## LaCaS<sub>2</sub> in P4/mmm
SevenNet-l3i5 (machine-learned potential) results
bulk modulus: 66 GPa

## Mo<sub>3</sub>Nb<sub>2</sub>Se<sub>10</sub>, Fe<sub>Nb</sub> center (site 2 of 2) in a sheet, 1 in 4
HSE06 hybrid DFT results
density of states within about 0.4 eV of the Fermi level: 0.064 states/eV per atom
spin polarisation near the Fermi level: -2.26 %
net spin moment of the cell: 1 μB
largest spin moment on one atom: 2.527 μB

## SnCrO<sub>4</sub> (100) in I-4m2, 5.7 Å film
MACE-MPA-0 (machine-learned potential) results
surface energy: 0.76 J/m²

## Sc2AsSb in R-3m
PET-OMat-S (machine-learned potential) results
remark: without LO-TO splitting
highest zone-center phonon: 245 cm⁻¹

## Pt<sub>2</sub>YGe (11-20) in P6<sub>3</sub>/mmc, 10.8 Å film
r2SCAN meta-GGA results
work function: 4.02 eV

## GaAg<sub>3</sub>Te<sub>4</sub> in I-42m, B<sub>i</sub><sup>0</sup> center, 32-atom cell, from the pure elements
r2SCAN meta-GGA results
formation energy: 1.37 eV

## Ga3TeSeS, Al substituting for Ga (next to 1 Ga and 3 Se) in a sheet, 1 in 18
DFT (PBEsol) results
computed widest gap near the Fermi level: 1.385 eV
computed gap between filled and empty levels: 1.385 eV

## SrMgInAl2 in Imm2, Ca substituting for Sr, 1 in 9
HSE06 hybrid DFT results
remark: doubtful: it includes the strain energy of another functional's geometry
substitution energy: 0.25 eV

## TaZrHfS<sub>6</sub> in P312
rVV10 results
remark: without LO-TO splitting
highest zone-center phonon: 337 cm⁻¹

## AgK<sub>4</sub>Cl<sub>5</sub> in I4
PBEsol+D3 results
remark: doubtful: it includes the strain energy of another functional's geometry
formation energy: -1.88 eV per atom

## Rh4Pd, (001) film, about 14 Å thick ({110} on the underlying cubic axes), with Co for the outermost Rh
HSE06 hybrid DFT results
computed band gap: 0.00 eV

## BiRhSr (010) in P2<sub>1</sub>/m, 4.5 Å film
DFT (PBEsol) results
computed band gap: 0.00 eV

## Sn<sub>2</sub>Pb<sub>3</sub>Se<sub>4</sub>Te (11-20) in R3m, 8.6 Å film
HISS results
computed band gap: 1.47 eV

## AlB2-type hafnium diboride in P6/mmm, V<sub>B</sub><sup>0</sup> center, 24-atom cell
DFT (PBEsol) results
density of states within about 0.4 eV of the Fermi level: 0.240 states/eV per atom

## cubic barium zirconate in Pm-3m, Rh<sub>Zr</sub> center, 1 in 7
DFT-LDA results
computed widest gap near the Fermi level: 2.261 eV
computed gap between filled and empty levels: 0.000 eV
measured: undoped BaZrO3 (cubic perovskite, Pm-3m): band gap 4.74 eV (UV-visible transmittance)

## MgFe6Ge4 in R-3m, (0001) surface, 19.5 Å film
r2SCAN meta-GGA results
mean distance to the nearest neighbour: 2.521 Å
distance between the film's outermost nuclei: 18.85 Å
shortest distance between two atoms: 2.472 Å

## Cu2InAlTe4 in I-4, (100) surface, 9.1 Å film
HSE06 hybrid DFT results
mean distance to the nearest neighbour: 2.639 Å
distance between the film's outermost nuclei: 9.022 Å
shortest distance between two atoms: 2.537 Å

## In<sub>3</sub>AuSr<sub>3</sub>Ge<sub>2</sub> in P31m, In<sub>Ge</sub><sup>0</sup> center, 27-atom cell
DFT-LDA results
density of states within about 0.4 eV of the Fermi level: 0.334 states/eV per atom

## NbZrCN in Pmm2, Se<sub>N</sub> center (next to 4 Nb and 2 Zr), 1 in 8
MS-B86bl results
remark: doubtful: it includes the strain energy of another functional's geometry
substitution energy: 2.74 eV

## Mo<sub>2</sub>NbTaS<sub>8</sub> in Pmm2, Ta<sub>Mo</sub><sup>0</sup> center (site 2 of 2), 24-atom cell, from the pure elements
DFT-LDA results
remark: doubtful: it includes the strain energy of another functional's geometry
formation energy: -0.79 eV

## Au<sub>15</sub>Pt in P-6m2, Zn<sub>Au</sub> center (site 2 of 5), 6.67% Zn
r2SCAN meta-GGA results
lattice constant a: 5.747 Å
lattice constant c: 9.621 Å
mean distance from the doped site to its 12 nearest neighbours: 2.872 Å
change in volume per atom: -1.300 %

## ZnPt<sub>5</sub>Ta<sub>4</sub> in P4/mmm
PET-OMat-S (machine-learned potential) results
lowest optical phonon at the zone centre (negative if imaginary): 38.31 cm⁻¹

## InAgMg<sub>2</sub>Se<sub>4</sub> in I-42m
r2SCANh results
computed widest gap near the Fermi level: 2.334 eV
computed gap between filled and empty levels: 2.334 eV

## MnRhCoZn in F-43m
GAM results
remark: doubtful: it includes the strain energy of another functional's geometry
formation energy: -0.09 eV per atom

## In<sub>3</sub>Cu<sub>8</sub>Ag in Cm, V<sub>In</sub><sup>0</sup> center (next to 1 Ag, 12 Cu and 3 In), 36-atom cell, from the pure elements
r2SCAN meta-GGA results
formation energy: 1.06 eV

## SnInAu<sub>4</sub>Sb<sub>2</sub> in Fmmm
r2SCAN+SOC results
density of states within about 0.4 eV of the Fermi level: 0.415 states/eV per atom

## ZnTaTi<sub>2</sub> in P4/mmm
AM05 results
density of states within about 0.2 eV of the Fermi level: 1.345 states/eV per atom
mean Fermi velocity: 2.810 10⁵ m/s

## LaAu3Al3 in Pmmn, (010) surface, 10.6 Å film
r2SCAN meta-GGA results
density of states within about 0.2 eV of the Fermi level: 0.450 states/eV per atom

## Pb<sub>2</sub>K<sub>2</sub>Ge<sub>2</sub>O<sub>7</sub> in P-3, V<sub>O</sub><sup>0</sup> center (4-fold site), 26-atom cell
HSE06 hybrid DFT results
mean outward shift of the defect site's first shell of neighbours: -0.058 Å
largest shift of a host atom: 0.492 Å

## ordered InTe<sub>0.5</sub>S<sub>0.5</sub> in Ima2
HISS results
volume: 29.7 Å³ per atom

## RhSc<sub>2</sub>GeSi in C2/m, V<sub>Ge</sub><sup>0</sup> center, 30-atom cell
DFT (PBEsol) results
density of states within about 0.4 eV of the Fermi level: 0.663 states/eV per atom

## Ti5Si in Cmmm, (100) surface, 7.8 Å film
DFT (PBEsol) results
surface energy: 1.89 J/m²